DFT results

With WC, we obtain for AlZnCa (space group #12) a mean density of states in a window of roughly ±0.2 eV centred on E_F of 0.475 states/eV per atom.

With PBEsol, we obtain for CoMnHfGe (space group #216) a lowest optical-branch frequency at the BZ center (negative for an imaginary mode) of 187.2 cm^-1.

Calculations on AuSrSi (space group #51) with PBEsol yield a speed of sound (shear waves, polycrystal) of 1.959 km/s and a Debye temperature from elastic wave velocities of 226.6 K.

With PET-OMAD-S (machine-learned potential), we obtain for AlGeSb (space group #166) an average volume per atom of 27.6 Å³ per atom.

With DSH, we obtain for CsRb2At3 (space group P-3m1) a calculated bandgap energy of 5.49 eV.

Measurements on ZnCu2SiTe4 (stannite, I-42m) at ambient pressure find a band gap of 1.47 eV (300 K, direct). With DD-RSH-CAM, we obtain for stannite ZnCu₂SiTe₄ (at 1.5 gigapascals) a calculated bandgap energy of 1.25 eV.

With MACE-MPA-0 (machine-learned potential), we obtain for VMoAl₂N₄ (space group #156) (remark: doubtful: the cell is unstable against strain in DFT) a C11 of 431.9 GPa, a C12 of 192.8 GPa, a C13 of 129.1 GPa, a C33 of 560.8 GPa and a C44 of -452.9 GPa.

With PET-MAD-S 1.6 (machine-learned potential), we obtain for Rh₃Mg₃Ge (space group #166) a K_0 of 115 GPa.

Calculations on LuLaS₃ (space group #63) with revTPSS yield an electron band mass of 0.53 m_0.

Calculations on Ag₂SrS₂ (space group #141) (uniaxially strained by -1% along [110]) with PBEsol yield an average volume per atom of 22.8 Å³ per atom.

As measured, FeCaO2 (P4/mmm) has a volume of 12.69 Å³/atom (diffraction). Calculations on FeCaO₂ (space group #12) with HSE06 yield an average volume per atom of 12.5 Å³ per atom.

With r2SCAN, we obtain for Ba2Cu3S5 (space group Cmmm) (+2% biaxial strain in the (001) plane) an average volume per atom of 24.7 Å³ per atom.